With v2-sregTM, we obtain for Mo4SiC2P (space group P-6m2) a DOS near EF (about ±0.2 eV) of 0.636 states/eV per atom.

With GGA-PBEsol, we obtain for CoInAl2 (space group Cmcm) a calculated band gap of 0.0 eV.

With GGA-PBEsol, we obtain for D019 V3Sn (space group P6_3/mmc) (-1% biaxial strain in the (0001) plane) an average volume per atom of 15 Å^3/atom. In experiments on unstrained V3Sn (P63/mmc), the volume is 15.99 Å³/atom (diffraction).

With GGA-PBEsol, we obtain for La3AgO6 (space group P2/m) (remark: without LO-TO splitting) a top zone-centre optical mode of 605 cm^-1.

Calculations on V3MoAl2C2 (space group P3m1) with GGA-PBEsol yield an average volume per atom of 12 Å^3/atom.

Calculations on La4AsS7 (space group P-4m2) with HSE yield a formation enthalpy of -1.9 eV/atom.

With MGGAC, we obtain for Rb2PdH6 (space group Fm-3m) a calculated direct gap Eg,dir of 4.288 eV.

With r²SCAN, we obtain for HgPbSe2 (space group P-4m2) a formation enthalpy of -0.3 eV/atom.

Calculations on HoSe (space group I4/mmm) (+2% uniaxial strain along [100]) with PET-OMat-S (machine-learned potential) yield an elastic strain energy of -0.075 meV/atom and a uniaxial stress (tension positive) of 0.101 GPa.

With r²SCAN, we obtain for Ga2Al3As5 (space group Cm) a formation enthalpy of -0.6 eV/atom.

With HSE, we obtain for MoAu5 (space group P2/m) a DOS near EF (about ±0.4 eV) of 0.323 states/eV per atom and a largest local magnetic moment (spin contribution) of 2.732 μ_B.

Calculations on SnSb2O6 (space group P-31m) with MACE-MPA-0 (machine-learned potential) yield a Voigt–Reuss–Hill shear modulus of 36.20 GPa, a Young's modulus (Voigt–Reuss–Hill average) of 96.21 GPa, an elastic stiffness coefficient c11 of 202.7 GPa, an elastic stiffness coefficient c12 of 102.0 GPa, an elastic stiffness coefficient c13 of 54.95 GPa and an elastic stiffness coefficient c33 of 97.35 GPa.